DFT results

r2SCANh run on BaNNbO2 (#26) finished: calculated VBM–CBM gap = 2.79 eV; vs experiment: BaNNbO2 (alloy, Pm-3m): band gap 1.7 eV